{"compound": "Zn₅Be₂S₄Se₃", "space_group": "R3m, no. 160", "method": "PET-OMAD-S (machine-learned potential)", "remark": "without LO-TO splitting", "top zone-centre optical mode [1/cm]": 592}
{"compound": "GaCoNi₂", "space_group": "F-43m, no. 216", "method": "SevenNet-l3i5 (machine-learned potential)", "remark": "without LO-TO splitting", "top zone-centre optical mode [1/cm]": 251}
{"compound": "Rh₂Lu₂Sb", "space_group": "Immm, no. 71", "method": "PET-OMat-S (machine-learned potential)", "remark": "without LO-TO splitting", "top zone-centre optical mode [1/cm]": 198}
{"compound": "Ta₂AlScO₈", "space_group": "P2/m, no. 10", "method": "PBEsol", "remark": "without LO-TO splitting", "top zone-centre optical mode [1/cm]": 828}
{"compound": "SnSi₇C₈", "space_group": "F-43m, no. 216", "method": "PBEsol", "remark": "without LO-TO splitting", "top zone-centre optical mode [1/cm]": 830}
{"compound": "O", "space_group": "Cmcm, no. 63", "method": "r²SCAN+D3(BJ)", "remark": "without LO-TO splitting", "top zone-centre optical mode [1/cm]": 1606}
{"compound": "Ir2PtCuAl4", "space_group": "C222", "method": "PBEsol", "remark": "without LO-TO splitting", "top zone-centre optical mode [1/cm]": 478}
{"compound": "Mg₆Ni₃RhCo₂", "space_group": "Immm, no. 71", "method": "PBEsol", "remark": "without LO-TO splitting", "top zone-centre optical mode [1/cm]": 344}
{"compound": "hexagonal Gd₂O₃", "space_group": "P-3m1, no. 164", "system": "-1.2% (10-10) biaxial strain", "method": "HSE06", "remark": "without LO-TO splitting", "top zone-centre optical mode [1/cm]": 485, "observed": "unstrained Gd2O3 (Ia-3): highest zone-centre phonon = 569 cm⁻¹ (powder, Raman)"}
{"compound": "InAuY", "space_group": "P-62m, no. 189", "method": "HSE06", "remark": "without LO-TO splitting", "top zone-centre optical mode [1/cm]": 170}
{"compound": "Fe₂BaC₂", "space_group": "I4/mmm, no. 139", "system": "+1.5% (001) biaxial strain", "method": "MACE-MPA-0 (machine-learned potential)", "remark": "without LO-TO splitting", "top zone-centre optical mode [1/cm]": 552}
{"compound": "Cu2InGaTe4", "space_group": "I-4", "system": "+2.25% biaxial strain in the (110) plane", "method": "r²SCAN", "remark": "without LO-TO splitting", "top zone-centre optical mode [1/cm]": 189}
{"compound": "TaRu3Ge2", "space_group": "P4/mmm", "system": "+0.8% uniaxial strain along [001]", "method": "r²SCAN", "remark": "without LO-TO splitting", "top zone-centre optical mode [1/cm]": 252}
{"compound": "Hf₃MgO₄", "space_group": "Pm-3m, no. 221", "system": "using the MgHf₃N₄ cell parameters", "method": "HSE06", "remark": "without LO-TO splitting", "top zone-centre optical mode [1/cm]": 417}
{"compound": "K2Li2ThO4", "space_group": "C2/m", "system": "-2.25% biaxial strain in the (001) plane, other dimensions held", "method": "PBEsol", "remark": "without LO-TO splitting", "top zone-centre optical mode [1/cm]": 571}
{"compound": "InGa2B2As5", "space_group": "R3m", "system": "at 1.5 GPa", "method": "PBEsol", "remark": "without LO-TO splitting", "top zone-centre optical mode [1/cm]": 638}